Simulation summary

YMn2Si2 in No. 139, on the lattice of ScMn2Si2 by PBEsol+SOC => N(E) within ~0.2 eV of E_F 0.512 states/eV per atom, maximum atom-resolved spin moment 1.683 Bohr magnetons, largest orbital moment magnitude on any atom 0.026 Bohr magnetons; vs measured: unstrained YMn2Si2 (I4/mmm): ordered moment 2.4 μB (for Mn, 80 K, neutron powder diffraction)
Hf2CN in No. 194 by r2SCAN => N(E) within ~0.2 eV of E_F 0.318 states/eV per atom